Task: estimate the r²SCAN result for FeCo2Zn in Fm-3m, cubic.
Answer: wavenumber of the lowest-lying optical phonon at the Brillouin zone centre (negative if imaginary) 212.2 cm-1

Task: estimate the HSE06 result for SrMgAu2Sn in I-4m2, tetragonal.
Answer: wavenumber of the lowest-lying optical phonon at the Brillouin zone centre (negative if imaginary) 52.79 cm-1

Task: estimate the r²SCAN result for Mg2BeSTe2 in Imm2, orthorhombic.
Answer: wavenumber of the lowest-lying optical phonon at the Brillouin zone centre (negative if imaginary) 29.00 cm-1, average high-frequency dielectric constant 5.220 and long-wavelength refractive index n∞ averaged over polarisation directions 2.285

Q: What does PBEsol give for Sr2Y2AgAuSe6 in Amm2, orthorhombic?
A: The wavenumber of the lowest-lying optical phonon at the Brillouin zone centre (negative if imaginary) is 23.50 cm-1.

Task: estimate the PBEsol result for RbLiGa2S4 in I-4.
Answer: wavenumber of the lowest-lying optical phonon at the Brillouin zone centre (negative if imaginary) 62.70 cm-1, average high-frequency dielectric constant 4.983, long-wavelength refractive index n∞ averaged over polarisation directions 2.232 and refractive index difference ne − no -0.071

Task: estimate the r²SCAN result for LaMg2Cu2 in I4/mmm.
Answer: wavenumber of the lowest-lying optical phonon at the Brillouin zone centre (negative if imaginary) 101.0 cm-1

Task: estimate the HSE06 result for MoAu5 in Cmmm, orthorhombic (remark: not the ground state).
Answer: wavenumber of the lowest-lying optical phonon at the Brillouin zone centre (negative if imaginary) 66.68 cm-1

Task: estimate the PBEsol result for RhBiSe in P213.
Answer: wavenumber of the lowest-lying optical phonon at the Brillouin zone centre (negative if imaginary) 74.95 cm-1, mean phonon thermal conductivity κph at a temperature of 300 K 11.42 W/(m K) and Tr(κL)/3 at room temperature with zero isotopic mass variance 11.60 W/(m K)

Task: estimate the PET-OMat-S (machine-learned potential) result for CuHf2As3 in P-4m2 (on the lattice of CuHf2Sb3).
Answer: wavenumber of the lowest-lying optical phonon at the Brillouin zone centre (negative if imaginary) 40.35 cm-1

Task: estimate the EAM (force field) result for Ni7Al in I4/mmm, tetragonal (biaxially strained by +1.5% in the (100) plane, cell otherwise fixed).
Answer: wavenumber of the lowest-lying optical phonon at the Brillouin zone centre (negative if imaginary) 150.1 cm-1

Task: estimate the PBEsol result for TiAl3-type VPt3 (under biaxial strain of +1% in the (100) plane).
Answer: wavenumber of the lowest-lying optical phonon at the Brillouin zone centre (negative if imaginary) 110.8 cm-1

Q: What does PBEsol give for Rh2AuZn3 in Cmmm, orthorhombic?
A: The wavenumber of the lowest-lying optical phonon at the Brillouin zone centre (negative if imaginary) is 78.27 cm-1.

Task: estimate the SevenNet-0 (machine-learned potential) result for Pb3Si5 in I-42m, tetragonal (in the unit cell of Sn3Si5).
Answer: wavenumber of the lowest-lying optical phonon at the Brillouin zone centre (negative if imaginary) 32.31 cm-1

Q: What does MACE-MPA-0 (machine-learned potential) give for InGaTe2 in I4/mcm (-1.5% uniaxial strain along [100])?
A: The wavenumber of the lowest-lying optical phonon at the Brillouin zone centre (negative if imaginary) is -30.48 cm-1.

Q: What does Stillinger-Weber (force field) give for ordered CdSe0.2Te0.8 in R3m, rhombohedral (biaxially strained by -3% in the (0001) plane, cell otherwise fixed)?
A: The wavenumber of the lowest-lying optical phonon at the Brillouin zone centre (negative if imaginary) is 31.14 cm-1.

Q: What does HSE06 give for AlNbO4 (aluminum niobate) in F-43m, cubic?
A: The wavenumber of the lowest-lying optical phonon at the Brillouin zone centre (negative if imaginary) is 56.02 cm-1.

Task: estimate the MACE-MPA-0 (machine-learned potential) result for HfV3Ru4 in P4/mmm, tetragonal.
Answer: wavenumber of the lowest-lying optical phonon at the Brillouin zone centre (negative if imaginary) 88.17 cm-1

Q: What does PBEsol give for Lu2TeS in R3m?
A: The wavenumber of the lowest-lying optical phonon at the Brillouin zone centre (negative if imaginary) is 104.8 cm-1.

Q: What does MACE-MPA-0 (machine-learned potential) give for Ti2Cu3 in C2/m, monoclinic (in the unit cell of Ti2Pd3)?
A: The wavenumber of the lowest-lying optical phonon at the Brillouin zone centre (negative if imaginary) is 91.03 cm-1.

Q: What does r²SCAN give for ordered Mg0.5Cd0.5S0.5Te0.5 in P3m1, trigonal (uniaxial strain ε = -0.5% along [0001])?
A: The wavenumber of the lowest-lying optical phonon at the Brillouin zone centre (negative if imaginary) is 41.73 cm-1.

Q: What does optB88-vdW give for Li2BaCaSb2 in P-3m1?
A: The wavenumber of the lowest-lying optical phonon at the Brillouin zone centre (negative if imaginary) is 73.25 cm-1.

Task: estimate the PET-OMAD-S (machine-learned potential) result for KLi6PO6 in R-3m.
Answer: wavenumber of the lowest-lying optical phonon at the Brillouin zone centre (negative if imaginary) 101.2 cm-1, mean phonon thermal conductivity κph at a temperature of 300 K 7.480 W/(m K), lattice contribution to the thermal conductivity normal to the c axis at room temperature 7.650 W/(m K), lattice thermal conductivity κL along c at room temperature 7.141 W/(m K) and Tr(κL)/3 at room temperature with zero isotopic mass variance 7.569 W/(m K)

Task: estimate the r²SCAN result for KCsLiVTe4 in I-4, tetragonal.
Answer: wavenumber of the lowest-lying optical phonon at the Brillouin zone centre (negative if imaginary) 22.66 cm-1

Task: estimate the PBEsol result for ordered In0.2Al0.8N in R-3m, rhombohedral.
Answer: wavenumber of the lowest-lying optical phonon at the Brillouin zone centre (negative if imaginary) 118.1 cm-1, average high-frequency dielectric constant 5.992, mean phonon thermal conductivity κph at a temperature of 300 K 17.22 W/(m K), lattice contribution to the thermal conductivity normal to the c axis at room temperature 20.30 W/(m K), lattice thermal conductivity κL along c at room temperature 11.08 W/(m K) and Tr(κL)/3 at room temperature with zero isotopic mass variance 17.24 W/(m K)
As measured, In0.2Al0.8N (alloy, P63mc) has an electronic permittivity of 4.8 (film, along c, 300 K, spectroscopic ellipsometry).

Task: estimate the r²SCAN result for Mg5CdS2Se2Te2 in P1 (on the lattice of Mg5ZnS2Se2Te2).
Answer: wavenumber of the lowest-lying optical phonon at the Brillouin zone centre (negative if imaginary) 44.59 cm-1

Q: What does PBEsol give for Ba2AuCuAl6 in R-3m, rhombohedral?
A: The wavenumber of the lowest-lying optical phonon at the Brillouin zone centre (negative if imaginary) is -40.36 cm-1.

Task: estimate the PBEsol result for PtSi4C4Sn in P3m1.
Answer: wavenumber of the lowest-lying optical phonon at the Brillouin zone centre (negative if imaginary) 49.52 cm-1

Q: What does r²SCAN give for Cu2CdGeS2Se2 in Fmm2, orthorhombic (biaxially strained by -3.6% in the (001) plane, cell otherwise fixed)?
A: The wavenumber of the lowest-lying optical phonon at the Brillouin zone centre (negative if imaginary) is 40.58 cm-1.

Task: estimate the EAM (force field) result for WMo2Pt in Ama2.
Answer: wavenumber of the lowest-lying optical phonon at the Brillouin zone centre (negative if imaginary) 92.61 cm-1

Task: estimate the Stillinger-Weber (force field) result for ordered Cd0.6Hg0.4S0.2Te0.8 in Imm2, orthorhombic.
Answer: wavenumber of the lowest-lying optical phonon at the Brillouin zone centre (negative if imaginary) 36.69 cm-1

Task: estimate the PBEsol result for ZrTiOSe in P-6m2, hexagonal.
Answer: wavenumber of the lowest-lying optical phonon at the Brillouin zone centre (negative if imaginary) 103.4 cm-1

Task: estimate the PBEsol result for Ti2TaVGe2 in P-4m2, tetragonal (in the unit cell of Ti2ZrVGe2).
Answer: wavenumber of the lowest-lying optical phonon at the Brillouin zone centre (negative if imaginary) 108.4 cm-1